DFT results

According to r2SCAN+rVV10, SnPd4Te5Se5 (P3m1, No. 156) (uniaxial strain ε = -0.75% along [1-100]) has an electronic DOS in a window of about ±0.4 eV centered on the Fermi energy of 0.450 states/eV per atom, a strain energy per atom of 0.308 meV/atom and a uniaxial stress σ (positive in tension) of -0.505 GPa.

At the r²SCAN level, ordered Hf0.5Zr0.5O2 (I-4m2, No. 119) (remark: doubtful: it includes the strain energy of another functional's geometry) shows a ΔH_f of -3.73 eV per atom.

At the MACE-MPA-0 (machine-learned potential) level, NbZr2O6 (P-3m1, No. 164) shows a bulk elastic modulus of 249 GPa.

At the PET-MAD-S 1.6 (machine-learned potential) level, Cu7Al (R-3m, No. 166) shows a cell volume per atom of 11.9 Å³ per atom.

According to r²SCAN, Nb2IrCo (P4/mmm) has an electronic DOS in a window of about ±0.4 eV centered on the Fermi energy of 0.962 states/eV per atom.

According to revPBE, fluorite-type nickel disilicide (uniaxial strain ε = -1% along [001]) (remark: without LO-TO splitting) has a maximum zone-center phonon frequency (no LO-TO splitting) of 330 1/cm.

According to GW (G₀W₀@PBEsol), Ti2N2ClBr (Pmm2, No. 25) has a calculated minimum direct band gap of 1.599 eV.

At the r²SCAN level, In4TeSe2S (Fmm2, No. 42) (-1% (001) biaxial strain) (remark: doubtful: the gap is so narrow that the bands may be crossed or inverted) shows a calculated minimum direct band gap of 0.123 eV.

According to PBEsol, ordered Sn0.0625Ge0.1875Si0.75 (R3m, No. 160) (-0.75% (0001) biaxial strain) has a strain energy per atom of 1.499 meV/atom and an avg. in-plane stress (+ = tension) of -1.491 GPa.

According to PBEsol, BaSrZrSnO6 (F-43m, No. 216) (uniaxial strain ε = +3% along [001]) has a strain energy per atom of 9.573 meV/atom and a uniaxial stress σ (positive in tension) of 6.984 GPa.

At the r2SCAN+rVV10 level, TaTi3S8 (P-3m1, No. 164) (in the TaTi3Se8 lattice) shows an electronic DOS in a window of about ±0.4 eV centered on the Fermi energy of 0.251 states/eV per atom.

According to AM05, L10 NiFe (P4/mmm, No. 123) has an electronic DOS in a window of about ±0.2 eV centered on the Fermi energy of 0.633 states/eV per atom, an average electron speed at the Fermi level of 4.573 10⁵ m/s, a spin polarization near the Fermi level of -40.58 % and a largest single-site spin moment (m_max) of 2.584 Bohr magnetons. When Fe0.5Ni0.5 (alloy, Fm-3m) is measured, the ordered moment is 2.6 μB (for Fe, neutron diffraction and magnetometry).

At the PBE level, CsGaRe2O6 (P4/mmm, No. 123) shows an electronic DOS in a window of about ±0.2 eV centered on the Fermi energy of 0.567 states/eV per atom, a spin polarization near the Fermi level of -14.43 % and a largest single-site spin moment (m_max) of 0.101 Bohr magnetons.

At the PET-OMat-S (machine-learned potential) level, ZrC12 (Fm-3m) (remark: without LO-TO splitting) shows a maximum zone-center phonon frequency (no LO-TO splitting) of 1015 1/cm.

According to PBEsol0, zinc-blende indium phosphide (+3% (001) biaxial strain) has a calculated band-gap energy of 1.56 eV. Experimentally, unstrained InP (F-43m) has a band gap of 1.35 eV (300 K).

At the PBE level, ordered InP0.5Sb0.5 (R3m, No. 160) (at p = 4 GPa) shows a cell volume per atom of 29.0 Å³ per atom.

According to EAM (force field), Fe2CoPt2Cu3 (Pmm2, No. 25) has a lowest optical phonon frequency at Γ (imaginary shown as negative) of 92.92 1/cm.

At the PET-OMat-S (machine-learned potential) level, Pd6Ge2Si (P-6, No. 174) shows a bulk elastic modulus of 145 GPa.

At the LDA level, Re3B (Cmcm, No. 63) (-0.75% (001) biaxial strain) shows a cell volume per atom of 12.1 Å³ per atom. In experiments on unstrained Re3B (Cmcm), the volume is 12.21 Å³/atom (diffraction).

At the vdW-DF-C09 level, W2Zr2Se7Te (P3m1, No. 156) shows a calculated band-gap energy of 0.00 eV.

According to PBE, CoCu (R-3m, No. 166) has a cell volume per atom of 11.4 Å³ per atom.

According to r²SCAN, 3C-gallium phosphide has a calculated minimum direct band gap of 2.353 eV. In the lab, GaP (F-43m) shows a smallest direct gap of 2.78 eV (298 K, at zone centre).

According to PET-OMat-S (machine-learned potential), rock-salt SrTe (Fm-3m) has a longitudinal wave velocity of the polycrystalline aggregate of 3.588 km s⁻¹, a polycrystalline transverse sound velocity of 2.072 km s⁻¹ and a Θ_D (elastic) of 203.6 K.

At the revPBE level, TaNbP2 (P-6m2) (+2.25% biaxial strain in the (0001) plane) (remark: doubtful) shows an electronic DOS in a window of about ±0.2 eV centered on the Fermi energy of 0.215 states/eV per atom.